Simulation summary

ordered Cd0.2Hg0.8Te (I-4) was studied in Stillinger-Weber (force field), where its C44 equals 18.67 GPa, its Poisson's ratio (Voigt–Reuss–Hill average) equals 0.338, its isotropic aggregate V_P equals 2.870 km/s, its isotropic aggregate V_S equals 1.421 km/s and its Debye temperature from elastic wave velocities equals 147.0 K.
Ta4RhNi (I422) was studied in MACE-MPA-0 (machine-learned potential), where its C44 equals 59.96 GPa, its Poisson's ratio (Voigt–Reuss–Hill average) equals 0.387, its isotropic aggregate V_P equals 4.696 km/s, its isotropic aggregate V_S equals 2.015 km/s and its Debye temperature from elastic wave velocities equals 266.5 K.
GaBN2 (P-6m2) was studied in PET-MAD-S 1.6+D3(BJ) (machine-learned potential), where its C44 equals 3.02 GPa and its Poisson's ratio (Voigt–Reuss–Hill average) equals 0.399.
Hg2SnSiP4 (I-4) (on the lattice of Hg2GeSiP4) was studied in PET-OMAD-S+D3(BJ) (machine-learned potential), where its C44 equals 39.05 GPa, its Poisson's ratio (Voigt–Reuss–Hill average) equals 0.377, its isotropic aggregate V_P equals 4.680 km/s, its isotropic aggregate V_S equals 2.081 km/s and its Debye temperature from elastic wave velocities equals 254.0 K.
SrHfTeO6 (P312) was studied in MACE-MPA-0 (machine-learned potential), where its C44 equals 34.54 GPa, its Poisson's ratio (Voigt–Reuss–Hill average) equals 0.288, its isotropic aggregate V_P equals 4.997 km/s, its isotropic aggregate V_S equals 2.726 km/s and its Debye temperature from elastic wave velocities equals 364.8 K.
Within SevenNet-l3i5 (machine-learned potential), WTi3S4Se4 (R3m) is found to have a C44 of 12.14 GPa, a Poisson's ratio (Voigt–Reuss–Hill average) of 0.332, an isotropic aggregate V_P of 3.423 km/s, an isotropic aggregate V_S of 1.716 km/s and a Debye temperature from elastic wave velocities of 207.7 K.
face-centered cubic Pd was studied in PBEsol, where its C44 equals 77.62 GPa, its Poisson's ratio (Voigt–Reuss–Hill average) equals 0.379, its isotropic aggregate V_P equals 4.774 km/s, its isotropic aggregate V_S equals 2.108 km/s and its Debye temperature from elastic wave velocities equals 290.3 K. Measurements on it find a C44 of 71.7 GPa (fcc, 298 K), a Poisson's ratio of 0.39 (fcc), a longitudinal speed of sound of 4.68 km/s (polycrystal), a transverse speed of sound of 1900 m/s, or 1.9 km/s (fcc) and a Debye temperature of 275 K.
Within PET-OMat-S (machine-learned potential), Ta2Ru7Co (P3m1) is found to have a C44 of 48.55 GPa, a Poisson's ratio (Voigt–Reuss–Hill average) of 0.353, an isotropic aggregate V_P of 5.204 km/s, an isotropic aggregate V_S of 2.479 km/s and a Debye temperature from elastic wave velocities of 341.5 K.
FeCo2Ni (I4/mmm) was studied in PET-OMat-S (machine-learned potential), where its C44 equals 126.1 GPa, its Poisson's ratio (Voigt–Reuss–Hill average) equals 0.290, its isotropic aggregate V_P equals 5.681 km/s, its isotropic aggregate V_S equals 3.090 km/s and its Debye temperature from elastic wave velocities equals 460.7 K.
BaHfAs2O8 (P-3m1) was studied in CHGNet 0.3.0 (machine-learned potential), where its C44 equals 21.43 GPa, its Poisson's ratio (Voigt–Reuss–Hill average) equals 0.420, its isotropic aggregate V_P equals 3.709 km/s, its isotropic aggregate V_S equals 1.377 km/s and its Debye temperature from elastic wave velocities equals 180.7 K.
Within PET-OMAD-S (machine-learned potential), CsAgBr2 (P4/nmm) is found to have a C44 of 4.35 GPa and a Poisson's ratio (Voigt–Reuss–Hill average) of 0.390.
Within MACE-MPA-0 (machine-learned potential), InAl3BAs5 (R3m) is found to have a C44 of 24.42 GPa, a Poisson's ratio (Voigt–Reuss–Hill average) of 0.324, a hardness (Vickers, empirical estimate) of 4.357 GPa, an isotropic aggregate V_P of 5.116 km/s, an isotropic aggregate V_S of 2.609 km/s and a Debye temperature from elastic wave velocities of 307.1 K.
Within PET-OMat-S (machine-learned potential), MgMnCu4Al2 (P4/mmm) (remark: not the ground state) is found to have a C44 of 84.37 GPa, a max. Γ phonon freq. (computed cell) of 315.9 1/cm, a Poisson's ratio (Voigt–Reuss–Hill average) of 0.320, an isotropic aggregate V_P of 5.271 km/s, an isotropic aggregate V_S of 2.712 km/s and a Debye temperature from elastic wave velocities of 379.4 K.
Within SevenNet-l3i5 (machine-learned potential), ordered Sc0.6Ga0.4N (I-4m2) is found to have a C44 of 69.18 GPa, a Poisson's ratio (Voigt–Reuss–Hill average) of 0.340, an isotropic aggregate V_P of 7.396 km/s, an isotropic aggregate V_S of 3.646 km/s and a Debye temperature from elastic wave velocities of 511.4 K.
LiTaIrAl (F-43m) was studied in optB86b-vdW, where its C44 equals 140.6 GPa, its Poisson's ratio (Voigt–Reuss–Hill average) equals 0.268, its isotropic aggregate V_P equals 5.234 km/s, its isotropic aggregate V_S equals 2.947 km/s and its Debye temperature from elastic wave velocities equals 400.6 K.
Within MACE-MPA-0 (machine-learned potential), GdScO3 (P63/mmc) is found to have a C44 of 79.44 GPa, a Poisson's ratio (Voigt–Reuss–Hill average) of 0.302, an isotropic aggregate V_P of 6.241 km/s, an isotropic aggregate V_S of 3.322 km/s and a Debye temperature from elastic wave velocities of 456.8 K. In experiments on GdScO3 (Pnma), the longitudinal speed of sound is 6.567 km/s and the transverse speed of sound is 3.55 km/s (averaged as for a polycrystal, from the elastic constants).